- Re$_{3}$B in No. 63, uniaxial [100] strain of -1.6%: GGA-PBE volume 12 A^3/atom; vs measured: unstrained Re3B (Cmcm): volume = 12.21 Å³/atom (diffraction)
- VTiBa$_{2}$S$_{6}$ in No. 164, under biaxial strain of +1% in the (0001) plane: GGA-PBE ε$_{⊥}$ (normal to the (0001) plane) -0.335 %
- Sn5SSe2Te2 in Cm: PET-OMat-S (machine-learned potential) G$_{H}$ 15.83 GPa, VRH Young's modulus 40.29 GPa, isotropic Poisson ratio (VRH) 0.273, polycrystalline longitudinal sound velocity 2.945 km s⁻¹, S-wave velocity of the polycrystalline material 1.646 km s⁻¹, Debye temperature from elastic constants 176.5 K
- ordered Sc$_{0.4}$Al$_{0.2}$Ga$_{0.4}$N in No. 160: r²SCAN mass density 5.415 g/cm^3, mean nearest-neighbour distance 2.134 Å, lattice constant a 3.063 Å, lattice parameter c 36.94 Å, average of the 6 shortest interatomic distances from the Al site 2.098 Å
- manganese (Mn) in No. 225, at a pressure of 6 GPa: PET-OMAD-S (machine-learned potential) volume 10 A^3/atom; vs measured: Mn (I-43m) at ambient pressure: volume = 12.21 Å³/atom (298 K, diffraction)
- ordered W$_{0.8}$Mo$_{0.2}$ in No. 69, under biaxial strain of -1% in the (100) plane: PET-MAD-S 1.6 (machine-learned potential) strain energy per atom 4.304 meV per atom, mean in-plane stress σ$_{∥}$ (positive = tensile) -4.425 GPa
- boron subphosphide (B$_{6}$P) in No. 166, at a pressure of 4.5 GPa: GGA-PBE (remark: without LO-TO splitting) maximum zone-center phonon frequency (no LO-TO splitting) 1071 cm^-1
- GeS, sheet, on the lattice of GeSe: GGA-PBE ionisation energy 5.2 eV
- PbBrI, sheet: MACE-MPA-0 (machine-learned potential) (remark: without LO-TO splitting) maximum zone-center phonon frequency (no LO-TO splitting) 131 cm^-1
- MgCdSn2O6 in R3: rSCAN directionally averaged hole effective mass (harmonic mean) 2.156 m_0
- Ni$_{6}$FeMn in No. 123, under biaxial strain of -1.2% in the (001) plane: LDA electronic DOS in a window of about ±0.2 eV centered on the Fermi energy 0.893 states/eV per atom, degree of spin polarisation around E$_{F}$ -16.29 %, largest single-site spin moment (m$_{max}$) 2.884 μ_B
- molybdenum disulfide (MoS$_{2}$), sheet, uniaxially strained by +2% along a shortest lattice vector, transverse dimensions unchanged: r²SCAN ionisation energy 6.0 eV
- SnSi$_{3}$CGe$_{3}$ in No. 8, +1.5% biaxial strain parallel to (100), zero out-of-plane strain: GFN1-xTB (tight binding) strain energy per atom 5.886 meV per atom, mean in-plane stress σ$_{∥}$ (positive = tensile) 2.966 GPa
- ZnSnO3 in C2/m: GGA-PBE calculated direct band gap 0.757 eV; vs measured: ZnSnO3 (R-3): band gap = 3.7 eV (powder, optical absorption)
- FeCaF$_{4}$ in No. 140: r²SCAN magnetization M 0.7 μB per atom
- TaGeSi in No. 107, ε = +2% along [110], all other strain components zero: GGA-PBE calculated bandgap energy 0.0 eV; vs measured: unstrained TaGeSi (phase not stated): band gap = 0 eV (metallic, no gap)
- ordered In$_{0.2}$Al$_{0.8}$P in No. 160: SCAN volume 21 A^3/atom
- SrPd$_{2}$AsBi in No. 107: r²SCAN volume 23 A^3/atom
- MoLa$_{2}$O$_{6}$ in No. 162: GGA-PBEsol mass density 6.015 g/cm^3, mean nearest-neighbour distance 2.039 Å, lattice constant a 5.754 Å, lattice parameter c 4.524 Å, average of the 6 shortest interatomic distances from the La site 2.403 Å
- GeHf$_{5}$N$_{8}$ in No. 82, -2.25% biaxial strain parallel to (001), zero out-of-plane strain: GGA-PBE calculated bandgap energy 1.7 eV
- lanthanum scandate (LaScO$_{3}$) in No. 156: GGA-PBE (remark: doubtful) directionally averaged hole effective mass (harmonic mean) 1.918 m_0
- NaCl-type silver chloride: GGA-PBEsol static ε$_{r}$ 12; vs measured: static permittivity = 11.15 (295 K)
- AlGaInAs$_{3}$ in No. 156: MACE-MPA-0 (machine-learned potential) C44 22.15 GPa, isotropic Poisson ratio (VRH) 0.310, H$_{V}$ (empirical estimate) 3.892 GPa, polycrystalline longitudinal sound velocity 4.447 km s⁻¹, S-wave velocity of the polycrystalline material 2.331 km s⁻¹, Debye temperature from elastic constants 263.9 K
- Li4Ti2PbSiO10 in P-4m2: WC effective mass of electrons 1.98 m_0